Calculated properties

When Eu3SnZnTe5 in R3m is calculated with vdW-DF2, the net magnetic moment μ is 2.10 Bohr magnetons per atom.

When FeCo2Ni2 in R3m (-1.5% equibiaxial strain in (0001)) is calculated with r2SCAN, the net magnetic moment μ is 1.52 Bohr magnetons per atom.

We ran PBEsol on CoFe2Si in Fm-3m and found that its net magnetic moment μ is 1.06 Bohr magnetons per atom. In experiments on it, the saturation moment per atom is 1.3 μB (polycrystal, 1.8 K, SQUID saturation magnetization).

We ran OFR2 on CoNi8 in I4/mmm and found that its net magnetic moment μ is 0.77 Bohr magnetons per atom.

We ran LDA on BiVCl6 in R-3 (-1% strain applied along the [0001] axis) and found that its net magnetic moment μ is 0.25 Bohr magnetons per atom.

When CsMnBr3 in P63/mmc (+2% equibiaxial strain in (0001)) is calculated with r2SCAN (remark: not the ground state), the net magnetic moment μ is 1.00 Bohr magnetons per atom.

We ran WC on La2FeTe in R-3m and found that its net magnetic moment μ is 0.33 Bohr magnetons per atom.

When MnGaGe in P4/nmm is calculated with WC, the net magnetic moment μ is 0.57 Bohr magnetons per atom. Experiment gives it a saturation moment per atom of 0.5533 μB (4.2 K, saturation magnetization).

When cubic Mn3B7O13Br boracite (120° spin configuration) is calculated with r2SCAN, the net magnetic moment μ is 0.00 Bohr magnetons per atom.

We ran WC on NiZrO3 in R-3 and found that its net magnetic moment μ is 0.40 Bohr magnetons per atom.

When Fe7Al in I4/mmm (+1.2% biaxial strain in the (001) plane) is calculated with PBEsol, the net magnetic moment μ is 1.79 Bohr magnetons per atom.

When Cr3MnSe8 in R-3m is calculated with vdW-DF2, the net magnetic moment μ is 0.81 Bohr magnetons per atom.

When Li3UO4 in I4/mmm is calculated with r2SCAN, the net magnetic moment μ is 0.12 Bohr magnetons per atom.

We ran rSCAN on PdNi2 in P-3m1 (-0.75% equibiaxial strain in (0001)) and found that its net magnetic moment μ is 0.62 Bohr magnetons per atom.

We ran r2SCAN on Ca2RuAgO6 in R3 and found that its net magnetic moment μ is 0.10 Bohr magnetons per atom.

When KReF6 in Fm-3m is calculated with WC, the net magnetic moment μ is 0.25 Bohr magnetons per atom.

We ran r2SCAN on PuPt2Si2 in P4/nmm (+1.5% equibiaxial strain in (001)) (remark: not the ground state) and found that its net magnetic moment μ is 1.07 Bohr magnetons per atom.

We ran WC on Lu3Co2Zn in P4/mmm and found that its net magnetic moment μ is 0.09 Bohr magnetons per atom.

When MnBi2AlO6 in R3 is calculated with r2SCAN, the net magnetic moment μ is 0.40 Bohr magnetons per atom.

When CrMnAs2 in Pmn21 (ε_biax = +1% in the (100) plane, all other strains zero) is calculated with HSE06 (remark: doubtful: it relaxed to a cell whose proportions differ from the given one's by over 8%), the net magnetic moment μ is 1.75 Bohr magnetons per atom.

When BaSrCrSnO6 in F-43m is calculated with HSEsol, the net magnetic moment μ is 0.20 Bohr magnetons per atom.

We ran HSE06+D3 on C12H12Br2Cl2CuN2 in P-1 (-1.5% equibiaxial strain in (001)) and found that its net magnetic moment μ is 0.03 Bohr magnetons per atom.

When KNp2Se6 in Immm is calculated with r2SCAN-L, the net magnetic moment μ is 0.71 Bohr magnetons per atom.

When CsUZrTe5 in Pmma is calculated with TM (remark: doubtful), the net magnetic moment μ is 0.23 Bohr magnetons per atom.

When Ba2IrScO6 in Fm-3m is calculated with MS0, the net magnetic moment μ is 0.20 Bohr magnetons per atom.

We ran HSEsol on VTiMoS6 in P3m1 and found that its net magnetic moment μ is 0.11 Bohr magnetons per atom.

When BaV3O8 in C2/m (+2% equibiaxial strain in (001)) is calculated with PBEsol, the net magnetic moment μ is 0.08 Bohr magnetons per atom.

When ZrMnPd6 in P4/mmm is calculated with PBEsol, the net magnetic moment μ is 0.52 Bohr magnetons per atom.

We ran PBEsol on Co4Ni3Cu in P2/m (in the Co4Ni3Ag lattice) and found that its net magnetic moment μ is 1.08 Bohr magnetons per atom.

We ran BEEF-vdW on TaCo4Cu in F-43m (remark: doubtful) and found that its net magnetic moment μ is 0.47 Bohr magnetons per atom.

We ran WC on FeIr4In3 in P4/mmm (in the FeIr4Al3 lattice) and found that its net magnetic moment μ is 0.49 Bohr magnetons per atom.

We ran LDA on CrZrNbN3 in I4mm and found that its net magnetic moment μ is 0.34 Bohr magnetons per atom.